Simulation summary

rock-salt TaC [Fm-3m] by GGA-PBEsol => density of electronic states g(E) within roughly 0.2 eV on either side of the Fermi level 0.308 states/eV per atom, ⟨v_F⟩ 9.623 10⁵ m/s
In3PAsSb [P3m1] by r2SCANh => theoretical minimum direct band gap 0.156 eV
Sn2CdI6 [C2/m] by DSH => theoretical band gap 2.65 eV
SnY2CaO6 [R3], +3% equibiaxial strain in (10-10) by GGA-PBEsol => energy relative to the unstrained structure 15.28 meV atom⁻¹, avg. in-plane stress (+ = tension) 5.865 GPa
Ca2AsCl [P4/mmm] by rSCAN => theoretical minimum direct band gap 0.321 eV
AlAgTe2 [R-3m], lattice fixed to that of InAlTe2 by r²SCAN => density of electronic states g(E) within roughly 0.2 eV on either side of the Fermi level 0.259 states/eV per atom, ⟨v_F⟩ 3.634 10⁵ m/s, unscreened plasma energy averaged over polarisation directions 1.550 eV, intraband plasma frequency ω_p (E ∥ ab) 1.724 eV, Drude plasma frequency for light polarized along c 1.123 eV, ρ × λ (directional average) 79.00 10⁻¹⁶ Ω m²
TiGa3AlO8 [Cm] by GGA-PBEsol => direction-averaged optical dielectric constant 4.302, directionally averaged long-wavelength refractive index 2.074
SiO2 [Cc], -0.8% biaxial strain in the (010) plane by HISS => theoretical minimum direct band gap 8.569 eV; vs measured: unstrained SiO2 (P42/mnm): optical gap = 8.75 eV (single crystal, 290 K, optical absorption threshold)